Benchmark for C20H17N3O3 (P1)

Volume
- calculated, r2SCAN+D3(BJ): 9.47 Å³/atom
- calculated, r2SCAN+rVV10: 9.39 Å³/atom
- calculated, MACE-MPA-0+D3(BJ) (machine-learned potential): 10.2 Å³/atom
- calculated, HSE06+D3: 9.738 Å³/atom
- calculated, rVV10: 9.529 Å³/atom
- expt.: 10.45 Å³/atom (293 K, diffraction)